C7H9NO2 (P-1): calculated and measured properties

Volume. Calculations give 8.1 Å³/atom with r²SCAN+rVV10. Experiment gives 8.81 Å³/atom (294 K, diffraction).